| Crystal | Symmetry | Case | measured | Functional | Remark | Result |
|---|---|---|---|---|---|---|
| Li<sub>2</sub>CdGeO<sub>4</sub> | Pmn2<sub>1</sub> | - | a = 6.64, b = 5.47, c = 5.13 Å (diffraction, on the paper's own axes) | r2SCAN | - | lattice parameter a 6.675 Å; cell length b 5.435 Å; c-axis lattice parameter 5.132 Å |
| CuBi<sub>3</sub>O<sub>6</sub> | P2/m | - | - | HSE06 | - | closest atom–atom distance 1.831 Å |
| Nb<sub>4</sub>ZnSi | P4/mcc | (101) slab, slab thickness = 5.9 Å | - | HSE12 | - | calculated energy band gap 0.00 eV |
| Sc3NiAl5 | P-62m | (10-10) surface, 11.6 Å film | - | SG4 | doubtful: it includes the strain energy of another functional's geometry | specific surface energy 1.71 J m-2 |
| MoRuGe<sub>4</sub> | P2<sub>1</sub>/m | - | - | PBEsol | - | DOS within ~0.4 eV of E<sub>F</sub> 0.434 states/eV per atom |
| AgZnHgGaS<sub>2</sub>Se<sub>2</sub> | Cm | - | - | SevenNet-0 (machine-learned potential) | - | enthalpy of formation -0.43 eV/atom |
| Co<sub>2</sub>Ag<sub>2</sub>Cu | R3m | (11-20) slab, slab thickness = 6.6 Å | - | r2SCAN | - | average nearest-neighbor distance 2.493 Å; slab thickness between the outermost nuclei 5.759 Å; closest atom–atom distance 2.286 Å |
| WIr | P4/mmm | (110) surface, 11.7 Å film | - | r2SCAN+SOC | - | specific surface energy 3.67 J m-2 |
| Cu2ZnGeSe4 | I-4 | - | - | PBEsol | - | enthalpy of formation -0.34 eV/atom |
| AuCuAl | Ama2 | neutral Cu vacancy, 36-atom cell | - | EV93 | - | DOS within ~0.4 eV of E<sub>F</sub> 0.267 states/eV per atom |
| Pt<sub>3</sub>Cu<sub>2</sub>Al<sub>3</sub> | P4mm | neutral antisite Al on the Cu sublattice (next to 8 Al and 4 Pt), 32-atom supercell, elemental reference states | - | PBEsol | - | ΔE<sub>f</sub> -0.52 eV |
| Ti2Ta2Zn | Fmmm | (010) surface, 8.7 Å film | - | HSE06 | - | DOS within ~0.2 eV of E<sub>F</sub> 0.800 states/eV per atom |
| BaTlSb | P6<sub>3</sub>mc | (10-10) slab, slab thickness = 12.6 Å | - | HISS+SOC | - | calculated energy band gap 0.48 eV |
| MoVTe4 | Cm | sheet, 1 layer | - | r2SCAN+D3(BJ) | - | average nearest-neighbor distance 2.707 Å; vertical distance between the top and bottom atoms 4.119 Å; lattice parameter a 3.313 Å; cell length b 6.365 Å |
| DyAg2In | Fm-3m | - | - | rMS-RPBEl | - | net magnetic moment μ 1.20 μB per atom |
| TiS<sub>2</sub> | I4<sub>1</sub>/amd | Ti-site Mn, 1 out of 8 | - | HSE06 | doubtful: it includes the strain energy of another functional's geometry | substitutional energy 3.00 eV |
| 4H-ZnS | - | S-site Bi (site 2 of 2), 1 out of 16 | - | SCAN+rVV10 | doubtful: it includes the strain energy of another functional's geometry | substitutional energy 4.02 eV |
| ZnCr<sub>2</sub>GeO<sub>6</sub> | R3 | Ge-site Ga, 1 out of 4 | - | r2SCAN+rVV10 | - | total magnetic moment per cell 23 μB; largest atomic spin magnetic moment 2.542 μB |
| InSnSb | R3m | In-site Tl (site 1 of 2), 1 out of 8 | - | PBEsol | - | substitutional energy 0.05 eV |
| CsUAgSe3 | Cmcm | (110) surface, 8.1 Å film | - | PBEsol | - | net magnetic moment μ 0.33 μB per atom |
| Ta<sub>2</sub>FeB<sub>2</sub> | P4/mbm | B-site P, 1 out of 12 | - | r2SCAN | - | lattice parameter a 5.911 Å; c-axis lattice parameter 3.277 Å; average distance from the impurity site to its closest neighbour 1.994 Å; per-atom volume change ΔV/V<sub>0</sub> 1.787 % |
| GaAl<sub>2</sub>P<sub>2</sub>As | Cm | neutral P vacancy (next to 3 Al and 1 Ga), 36-atom supercell, elemental reference states | - | PBEsol | - | ΔE<sub>f</sub> 3.93 eV |
| TaRh | Pmma | Ta-site Zr (site 1 of 2), 1 out of 12 | - | SOGGA | doubtful: it includes the strain energy of another functional's geometry | substitutional energy -0.16 eV |
| MnCoCdSi | P4mm | (110) surface, 5.8 Å film | - | r2SCAN+rVV10 | - | DOS within ~0.2 eV of E<sub>F</sub> 0.617 states/eV per atom; spin polarisation of the electronic states near the Fermi level -20.85 %; largest atomic spin magnetic moment 3.664 μB |